DFT results

| compound | space group | case | functional | remark | average volume per atom [Å³ per atom] | observed |
|---|---|---|---|---|---|---|
| HfTiRuPtSb2 | Cc | +1.6% uniaxial strain along [010] | r2SCAN+rVV10 | - | 20.1 | - |
| BaAg2S2 | P-3m1 | - | PET-OMAD-S (machine-learned potential) | - | 22.9 | volume = 23.97 Å³/atom (diffraction) |
| AlN | F-43m | - | PBEsol | - | 10.5 | AlN (P63mc): volume = 10.43 Å³/atom (diffraction) |
| orthorhombic SnS | Pnma | at 4 GPa | optB88-vdW | - | 22.9 | SnS (Pnma) at ambient pressure: volume = 24.54 Å³/atom (diffraction) |
| YAlCO | R-3m | - | HSE06 | - | 13.3 | - |
| BaMgRh2N2 | P4/mmm | - | r2SCAN | - | 18.2 | - |
| BaSrW2O8 | I-4 | - | r2SCAN-L | - | 15.8 | - |
| Ba3Mn2O5 | Immm | - | HISS | not the ground state | 16.2 | - |
| Be2SbN3 | Cmc21 | at 10 GPa | optPBE-vdW | - | 9.4 | - |
| SiGe4C | P3m1 | at 6 GPa | LDA | - | 16.9 | - |
| BiSbOS2 | P4/nmm | -1.5% biaxial strain in the (001) plane | SevenNet-l3i5+D3(BJ) (machine-learned potential) | - | 20.2 | - |
| CdZnSc4O8 | F-43m | - | PBEsol | - | 12.3 | - |
| CaZrZnGa | F-43m | - | SCAN+rVV10 | - | 20.4 | - |
| PdNi3Si4 | Amm2 | +2% biaxial strain in the (100) plane | optPBE-vdW | - | 12.8 | - |
| ZrGa2Al3 | P-4m2 | - | mBEEF | - | 17.9 | - |
| Cs2MgH4 | I4/mmm | - | PBEsol+D3 | - | 18.2 | Cs2MgH4 (Pnma): volume = 23.59 Å³/atom (diffraction) |